η-Zr4Pd2O: theory against experiment

Lattice constant a: calculated: DFT (PBEsol) 12.38 Å | expt.: 12.462 Å (cubic eta-carbide type, powder, 300 K, synchrotron XRD); 12.453 Å (diffraction)
Band gap: calculated: DFT (r2SCAN) 0.00 eV; r²SCAN+rVV10 0.00 eV; DFT (PBEsol) 0.00 eV | expt.: 0 eV (a metal, no gap)
Volume: calculated: DFT (r2SCAN) 17.45 Å³/atom; r²SCAN+rVV10 17.28 Å³/atom; DFT (PBEsol) 16.96 Å³/atom | expt.: 17.24 Å³/atom (diffraction)